First-principles data

We ran PET-MAD-S 1.6 (machine-learned potential) on rhombohedral GeSe (-1% biaxial strain in the (0001) plane) (remark: doubtful: it relaxed to a cell whose proportions differ from the given one's by over 8%; without LO-TO splitting) and found that its highest Γ-point phonon frequency is 185 cm-1. As measured, unstrained GeSe (gamma, hexagonal layered, P63mc) has a highest zone-centre phonon of 269 cm⁻¹ (Raman spectroscopy).